{"compound": "epsilon-Fe2N-type W2C", "method": "DFT (r2SCAN)", "density of states within about 0.2 eV of the Fermi level [states/eV per atom]": 0.550}
{"compound": "CoNi2Si6", "space_group": "P-3m1", "system": "+4.5% shear strain between [1-100] and [0001]", "method": "DFT (r2SCAN)", "density of states within about 0.2 eV of the Fermi level [states/eV per atom]": 0.176}
{"compound": "cubic perovskite SrNbO3", "space_group": "Pm-3m", "method": "DFT (r2SCAN)", "density of states within about 0.2 eV of the Fermi level [states/eV per atom]": 0.246}
{"compound": "rhombohedral Sb", "space_group": "R-3m", "system": "+2.25% shear strain between [0001] and [1-100]", "method": "DFT (r2SCAN)", "remark": "doubtful: the k-mesh, or the interpolation on it, may be too coarse", "density of states within about 0.2 eV of the Fermi level [states/eV per atom]": 0.059}
{"compound": "GaAl", "space_group": "Pm-3m", "method": "DFT (PBE)", "density of states within about 0.2 eV of the Fermi level [states/eV per atom]": 0.404, "mean Fermi velocity [10⁵ m/s]": 16.02}
{"compound": "Pt3S2Se4", "space_group": "C2/m", "method": "r2SCAN+rVV10", "density of states within about 0.2 eV of the Fermi level [states/eV per atom]": 0.119}
{"compound": "Au3Ag2Sn", "space_group": "C2/m", "system": "-1.5% biaxial strain in the (001) plane", "method": "DFT (PBEsol)", "density of states within about 0.2 eV of the Fermi level [states/eV per atom]": 0.222, "energy relative to the unstrained cell [meV/atom]": 6.386, "mean in-plane stress, positive in tension [GPa]": -3.945}
{"compound": "Cr", "space_group": "Im-3m", "method": "DFT (PBEsol)", "density of states within about 0.2 eV of the Fermi level [states/eV per atom]": 0.690, "mean Fermi velocity [10⁵ m/s]": 5.445, "shear modulus (Hill average) [GPa]": 134.7, "Young's modulus (Hill average) [GPa]": 349.0, "elastic constant C11 [GPa]": 540.5, "elastic constant C12 [GPa]": 157.4, "measured": "shear modulus 115.2 GPa (polycrystal, 293 K), Young's modulus 279 GPa (293 K), C11 350 GPa (single crystal, 293 K), C12 67.8 GPa (single crystal, 300 K)"}
{"compound": "FeNi", "space_group": "P4/mmm", "system": "on the lattice of FePt", "method": "DFT (PBEsol)", "density of states within about 0.2 eV of the Fermi level [states/eV per atom]": 0.881, "mean Fermi velocity [10⁵ m/s]": 3.697, "spin polarisation near the Fermi level [%]": -57.93, "largest spin moment on one atom [μB]": 2.868, "measured": "unstrained Fe0.5Ni0.5 (alloy, Fm-3m): ordered moment 2.54 μB (single crystal, for Fe, 300 K, disordered, neutron scattering)"}
{"compound": "Mg2CuO3", "space_group": "Immm", "system": "+1.6% uniaxial strain along [010]", "method": "DFT (PBE)", "density of states within about 0.2 eV of the Fermi level [states/eV per atom]": 0.460, "spin polarisation near the Fermi level [%]": -81.51, "largest spin moment on one atom [μB]": 0.593, "energy relative to the unstrained cell [meV/atom]": 0.859, "uniaxial stress, positive in tension [GPa]": 2.362}
{"compound": "Al2H", "space_group": "R-3m", "method": "vdW-DF-cx", "density of states within about 0.2 eV of the Fermi level [states/eV per atom]": 0.301, "mean Fermi velocity [10⁵ m/s]": 12.18}
{"compound": "Si2GeSn", "space_group": "Pmma", "method": "DFT (PBE)", "density of states within about 0.2 eV of the Fermi level [states/eV per atom]": 0.101}
{"compound": "Zr2TaNbN4", "space_group": "P2/m", "system": "at 8 GPa", "method": "DFT (PBEsol)", "density of states within about 0.2 eV of the Fermi level [states/eV per atom]": 0.351}
{"compound": "AuPd4", "space_group": "R-3m", "system": "on the lattice of AuAg4", "method": "SCAN", "density of states within about 0.2 eV of the Fermi level [states/eV per atom]": 1.740}
{"compound": "AuBe5-type HfNi5", "system": "+3% uniaxial strain along [110]", "method": "DFT (PBE)", "density of states within about 0.2 eV of the Fermi level [states/eV per atom]": 1.150, "energy relative to the unstrained cell [meV/atom]": 7.499, "uniaxial stress, positive in tension [GPa]": 6.390}
{"compound": "Ti2PtPdSi4", "space_group": "Pm", "system": "+2% uniaxial strain along [010]", "method": "r2SCAN+rVV10", "density of states within about 0.2 eV of the Fermi level [states/eV per atom]": 0.379}
{"compound": "WPBr", "space_group": "P-6m2", "method": "DFT (r2SCAN)", "density of states within about 0.2 eV of the Fermi level [states/eV per atom]": 0.838}
{"compound": "NbS2", "system": "sheet", "method": "DFT (PBEsol)", "density of states within about 0.2 eV of the Fermi level [states/eV per atom]": 0.588, "mean in-plane Young's modulus of the sheet [N/m]": 91.64}
{"compound": "Ge3C", "space_group": "P3m1", "system": "at 12 GPa", "method": "PBEsol+D3+SOC", "density of states within about 0.2 eV of the Fermi level [states/eV per atom]": 0.201}
{"compound": "FeCoMn2", "space_group": "Fm-3m", "system": "on the lattice of FeCoPd2", "method": "DFT (PBE)", "density of states within about 0.2 eV of the Fermi level [states/eV per atom]": 0.893, "mean Fermi velocity [10⁵ m/s]": 2.586, "spin polarisation near the Fermi level [%]": 81.70, "largest spin moment on one atom [μB]": 2.935}
{"compound": "NdZn2Si2", "space_group": "I4/mmm", "method": "DFT (r2SCAN)", "density of states within about 0.2 eV of the Fermi level [states/eV per atom]": 0.824, "spin polarisation near the Fermi level [%]": 54.72, "largest spin moment on one atom [μB]": 2.960}
{"compound": "Lu2FeCoC2", "space_group": "Pmmm", "system": "+1.2% biaxial strain in the (100) plane", "method": "DFT (PBEsol)", "remark": "doubtful: the average over energy may be far from the value at the Fermi level itself, and can even change the other way", "density of states within about 0.2 eV of the Fermi level [states/eV per atom]": 0.656}
{"compound": "Nb2TiRe", "space_group": "P2/m", "method": "BLYP", "density of states within about 0.2 eV of the Fermi level [states/eV per atom]": 1.010, "mean Fermi velocity [10⁵ m/s]": 4.152}
{"compound": "α-Sn", "space_group": "Fd-3m", "system": "-1% biaxial strain in the (001) plane", "method": "DFT (PBEsol)", "density of states within about 0.2 eV of the Fermi level [states/eV per atom]": 0.061, "energy relative to the unstrained cell [meV/atom]": 1.581, "mean in-plane stress, positive in tension [GPa]": -0.629}